First-principles data

Y2Ba2O5 in C2/m, monoclinic; DFT (PBEsol); bulk modulus 108 GPa
Cu2HgSnTe4 in I-42m; r2SCAN meta-GGA; formation energy -0.19 eV per atom
HfSrO3 in Cmcm, orthorhombic, ε_biax = -1.5% in the (001) plane; DFT (PBEsol); energy relative to the unstrained cell 5.666 meV/atom; mean in-plane stress, positive in tension -4.645 GPa
TiHf2S6 in P-3m1, trigonal; revTPSS; calculated band gap 0.58 eV
Ga6InP5As2 in R3m, rhombohedral, -1.5% uniaxial deformation along [11-20]; HSE06 hybrid DFT; mean transverse strain 0.330 %
V2S3Te in P3m1, trigonal, fixed Ge2S3Te cell; DFT (PBEsol); net magnetic moment 0.36 μB per atom
Pb3Ge3S2Se2Te2 in Cm, monoclinic; DFT (PBEsol); mean distance from the Pb site to its 6 nearest neighbours 3.043 Å
HfW2C3 in P-3m1; DFT (PBEsol) (remark: without LO-TO splitting); highest zone-center phonon frequency 669 cm⁻¹
NaH3N3C3O3Cl in R3m, rhombohedral, ε_biax = -0.75% in the (0001) plane; GW (G0W0@HSE06); calculated smallest direct gap 9.005 eV
PdV4Si5 in P4/mmm, tetragonal; r2SCAN+SOC; density of states within about 0.2 eV of the Fermi level 0.847 states/eV per atom
CrSr2O2Cl2 in I4/mmm, tetragonal, fixed Sr2CoO2Cl2 cell; r2SCAN+rVV10; largest spin moment on one atom 3.156 μB
AlZn2Ta in P4/mmm, tetragonal; DFT (PBEsol); lowest optical phonon at the zone centre (negative if imaginary) 145.5 cm⁻¹
PtTiBa2O6 in Fm-3m, cubic; r2SCAN-L; calculated band gap 1.00 eV
SnSiSe4 in I-4, tetragonal; rev-vdW-DF2 (remark: doubtful); hole mass (harmonic mean over directions) 0.560 m_e
monoclinic NbAlO4, ε_biax = +1% in the (001) plane; r2SCAN meta-GGA; volume 11.9 Å³ per atom
AgGaC4N4 in P-43m; DFT (PBEsol); formation energy 0.48 eV per atom
PdHf2N in R3m, rhombohedral; r2SCAN meta-GGA; density 13.09 g/cm³; mean distance to the nearest neighbour 2.384 Å; lattice constant a 3.174 Å; lattice constant c 20.82 Å; mean distance from the Hf site to its 3 nearest neighbours 2.241 Å
W2TaC2 in C2/m, monoclinic; HSE12s; calculated band gap 0.00 eV
ZnMg3O4 in P-6m2, hexagonal, +1% uniaxial deformation along [11-20]; HSE06 hybrid DFT; calculated smallest direct gap 4.513 eV
CdTe, ε_biax = -1% in the (110) plane; DFT (PBEsol) (remark: without LO-TO splitting); highest zone-center phonon frequency 144 cm⁻¹ [experiment: unstrained CdTe (F-43m): highest zone-centre phonon = 141 cm⁻¹ (Raman scattering)]
CN in Pnnm, orthorhombic, ε_biax = +1.6% in the (010) plane; HSE06+BSE; refractive index at 589 nm with excitons 2.287 [experiment: CN (Pbca): refractive index = 1.462 (film, at 670 nm, 100 K, two-laser interferometry)]
Y4As3Sb in Cmmm, orthorhombic; DFT-LDA; volume 24.4 Å³ per atom
NbW2B2 in P4/mbm, tetragonal; SevenNet-0 (machine-learned potential); formation energy -0.45 eV per atom
MgLaNi2Ge2 in P-3m1; DFT (PBEsol); volume 17.2 Å³ per atom
IrCdRbBr6 in P312, trigonal; MACE-MPA-0+D3(BJ) (machine-learned potential); bulk modulus 15 GPa
PtPdTe2O6 in P-1, triclinic; rVV10; formation energy -0.82 eV per atom
MnBaAs in P4/nmm, tetragonal; rVV10 (remark: without LO-TO splitting); highest zone-center phonon frequency 269 cm⁻¹
TlRb4Br5 in I4, tetragonal; DFT (PBEsol); mean electronic relative permittivity 2.996; long-wavelength refractive index (mean over directions) 1.731; birefringence (extraordinary less ordinary index) 0.026
GaZn2Ca3 in P4/mmm, tetragonal, (100)-plane biaxial strain: +1%, cell clamped out of plane; HSE06 hybrid DFT; density of states within about 0.2 eV of the Fermi level 0.499 states/eV per atom; energy relative to the unstrained cell 1.199 meV/atom; mean in-plane stress, positive in tension 0.746 GPa
In4P3As in P3m1; MS0; volume 26.6 Å³ per atom
BrI in Cmcm; r2SCAN+D3(BJ) (remark: doubtful: it relaxed to a cell whose proportions differ from the given one's by over 8%); calculated band gap 1.31 eV
CsClF6 in R-3; vdW-DF3-opt1; formation energy -1.43 eV per atom